First-principles data

At the DFT-r2SCAN level, Ba2Pd3Ga [Pmm2] shows a V/N of 26.4 A^3/atom.

According to DFT-r2SCAN, CaSnTe2 [P4/mmm] has a V/N of 32.6 A^3/atom.

According to vdW-DF3-opt1, Pt2S2SeTe [Pm] has a V/N of 19.8 A^3/atom.

At the DFT-HSE06 level, Ni3AgN [Pm-3m] (under biaxial strain of +1.5% in the (001) plane) shows a V/N of 11.5 A^3/atom.

According to rVV10, Ga4Al4TeSe7 [P3m1] (uniaxial strain ε = +1% along [11-20]) has a V/N of 26.5 A^3/atom.

According to SevenNet-l3i5 (machine-learned potential), ZrRh2Ni [P4/mmm] has a V/N of 15.0 A^3/atom.

At the rSCAN level, MoAs [P-6m2] (uniaxial strain ε = -1% along [0001]) shows a V/N of 16.1 A^3/atom.

At the r2SCAN+D3(BJ) level, Mg2SnS3O [Cm] shows a V/N of 21.0 A^3/atom.

According to DFT-r2SCAN, Lu3CuAg2O6 [C2/m] has a V/N of 15.2 A^3/atom.

At the PET-OMat-S (machine-learned potential) level, Ga3AlAs2N2 [P3m1] shows a V/N of 17.3 A^3/atom.

According to BEEF-vdW, Zr2VC2N [I4/mmm] has a V/N of 11.9 A^3/atom.

According to DFT-r2SCAN, AuIn [P4/nmm] has a V/N of 21.9 A^3/atom.

At the PET-OMAD-S (machine-learned potential) level, zinc-blende CdS (uniaxial strain ε = +1% along [001]) shows a V/N of 24.8 A^3/atom. In the lab, unstrained CdS (F-43m) shows a volume of 24.81 Å³/atom (diffraction).

At the LAK level, SnGeSiO6 [P312] shows a V/N of 9.7 A^3/atom.

At the r2SCAN+rVV10 level, Mg4IrNiIn2 [P-6m2] shows a V/N of 18.7 A^3/atom.

According to DFT-HSE06, NaMg2InSe3S [Cm] has a V/N of 27.4 A^3/atom.

According to DFT-r2SCAN, GaAl6P4As3 [R3m] (under biaxial strain of +1% in the (11-20) plane) has a V/N of 21.8 A^3/atom.

At the SevenNet-0 (machine-learned potential) level, CaSbO2Cl [P21/m] shows a V/N of 19.7 A^3/atom.

According to DFT (LDA), HfNbBN [R3m] has a V/N of 11.6 A^3/atom.

According to MACE-MPA-0 (machine-learned potential), Al2SbBi [P-4m2] has a V/N of 31.4 A^3/atom.

According to r2SCAN+rVV10, ScTaTi2P2 [I4mm] has a V/N of 15.5 A^3/atom.

According to OFR2, BaBO3 [P1] has a V/N of 15.3 A^3/atom.

At the DFT (LDA) level, RbLi2F3 [I4/mmm] shows a V/N of 11.3 A^3/atom.

At the HSE06+D3(BJ) level, tellurantimony (Sb2Te3) shows a V/N of 30.4 A^3/atom. When it is measured, the volume is 31.24 Å³/atom (diffraction).

At the DFT-r2SCAN level, NbTiC [Pmmn] shows a V/N of 13.6 A^3/atom.

At the DFT-PBEsol level, Ca6HfSe2S6 [Fm-3m] shows a V/N of 24.2 A^3/atom.

According to WC, Rb3KO2 [P-4m2] has a V/N of 24.1 A^3/atom.

At the DFT-r2SCAN level, CsAcTeSe [R3m] (-1% uniaxial strain along [11-20]) shows a V/N of 42.6 A^3/atom.

At the DFT-r2SCAN level, Ba2MgS2Cl2 [I4/mmm] shows a V/N of 27.8 A^3/atom.

At the PET-MAD-S 1.6 (machine-learned potential) level, half-Heusler HfPdSn shows a V/N of 21.0 A^3/atom. Experiment gives HfPdSn (F-43m) a volume of 20.83 Å³/atom (diffraction).

At the DFT-r2SCAN level, SrAl2O4 [P21] shows a V/N of 13.7 A^3/atom. In experiments on it, the volume is 13.71 Å³/atom (diffraction).

According to DFT-r2SCAN, ε-Cu3Sn [Pmmn] (under biaxial strain of -2.4% in the (010) plane) has a V/N of 13.8 A^3/atom. As measured, unstrained Cu3Sn (Pmmn) has a volume of 14.05 Å³/atom (diffraction).